DFT results

rhombohedral Al4C3 by PBEsol → directionally averaged hole effective mass (harmonic mean) 0.737 m_0
cotunnite (PbCl2), ε_biax = +3% in the (001) plane by PBEsol (remark: doubtful) → directionally averaged hole effective mass (harmonic mean) 4.025 m_0
orthorhombic Al1 Nb1 O4 (Cmmm) by r2SCAN → directionally averaged hole effective mass (harmonic mean) 1.679 m_0
Sr2HfTiO6 (I4/m) by r2SCAN (remark: doubtful) → directionally averaged hole effective mass (harmonic mean) 1.845 m_0
Sn2OF2 (C2/m), -1% biaxial strain in the (001) plane by LDA (remark: doubtful: the k-points may have missed a band edge, or a crossing of bands) → directionally averaged hole effective mass (harmonic mean) 0.668 m_0
hexagonal Mo1 Se8 W3 (P-6m2), ε_biax = -1% in the (0001) plane by PBE+D3(BJ) → directionally averaged hole effective mass (harmonic mean) 0.951 m_0, total energy per atom referenced to zero strain 3.015 meV/atom, mean biaxial stress (tension positive) -2.393 GPa
tetragonal Hf1 O4 Ti1 (I41md), (001) in-plane biaxial strain of +2.25%, no out-of-plane cell relaxation by PBEsol → directionally averaged hole effective mass (harmonic mean) 3.079 m_0, total energy per atom referenced to zero strain 14.94 meV/atom, mean biaxial stress (tension positive) 9.145 GPa
demicheleite-(Br) (BiSBr), +0.75% uniaxial strain parallel to [010] by PBE+D3(BJ) → directionally averaged hole effective mass (harmonic mean) 0.735 m_0, total energy per atom referenced to zero strain 0.212 meV/atom, uniaxial tensile stress (negative in compression) 0.343 GPa
monoclinic As1 Bi1 Cs2 O4 (C2), with the lattice vectors of Cs2BiSbO4 by PBE (remark: doubtful) → directionally averaged hole effective mass (harmonic mean) 3.355 m_0
cubic Br3 Cl1 Li4 (Pm-3m) by r2SCAN → directionally averaged hole effective mass (harmonic mean) 0.979 m_0
trigonal Hf1 S4 Sn1 (P3m1) by r2SCAN+rVV10 → directionally averaged hole effective mass (harmonic mean) 0.930 m_0
monoclinic Cd1 Mg1 O3 Zn1 (P21) by r2SCAN → directionally averaged hole effective mass (harmonic mean) 0.850 m_0
2H-AlCuO2 (P63/mmc), under 3 GPa by PBE+SOC (remark: doubtful) → directionally averaged hole effective mass (harmonic mean) 5.247 m_0 [observed: AlCuO2 (delafossite 3R, R-3m) at ambient pressure: hole mass = 0.9 m_e (single crystal, in the basal plane, 300 K, ARPES)]
orthorhombic Ge1 Si5 (Pmma), -0.8% uniaxial strain parallel to [010] by PBE → directionally averaged hole effective mass (harmonic mean) 0.200 m_0, total energy per atom referenced to zero strain 0.636 meV/atom, uniaxial tensile stress (negative in compression) -1.239 GPa
orthorhombic Ba2 Ca1 O9 Ti3 (Cmmm), under +3.6% shear between [001] and [100] by r2SCAN (remark: doubtful) → directionally averaged hole effective mass (harmonic mean) 1.226 m_0
orthorhombic Cd1 Mg1 O4 Zn2 (Amm2), ε_biax = -1.2% in the (001) plane by PBE → directionally averaged hole effective mass (harmonic mean) 0.515 m_0, total energy per atom referenced to zero strain 2.281 meV/atom, mean biaxial stress (tension positive) -2.106 GPa
triclinic Hf2 S7 Se1 Sn2 (P1), ε_biax = +1.5% in the (001) plane by PBEsol (remark: doubtful: the gap is so narrow that the bands may be inverted) → directionally averaged hole effective mass (harmonic mean) 0.718 m_0
Ga2BiSe4 (P4/nnc) by MS2 → directionally averaged hole effective mass (harmonic mean) 0.870 m_0
monoclinic In1 N8 Sc1 Y6 (P2/m), ε_biax = +0.5% in the (001) plane by PBE+rVV10L → directionally averaged hole effective mass (harmonic mean) 0.433 m_0
Na6AsPO8 (P23), at 7.5 GPa by PBE (remark: doubtful) → directionally averaged hole effective mass (harmonic mean) 3.801 m_0
tetragonal Al4 As1 P2 Sb1 (P-42m) by PBE+SOC → directionally averaged hole effective mass (harmonic mean) 0.235 m_0
rhombohedral Al1 N5 Y4 (R-3m) by PBE → directionally averaged hole effective mass (harmonic mean) 0.406 m_0
orthorhombic H4 Na1 Rb3 (Pmmm), +0.5% uniaxial strain parallel to [010] by PBE (remark: doubtful) → directionally averaged hole effective mass (harmonic mean) 0.854 m_0
tetragonal O6 Pb2 Sn1 Ti1 (I4mm), ε_biax = +1% in the (001) plane by revPBE → directionally averaged hole effective mass (harmonic mean) 0.819 m_0, total energy per atom referenced to zero strain 1.545 meV/atom, mean biaxial stress (tension positive) 1.542 GPa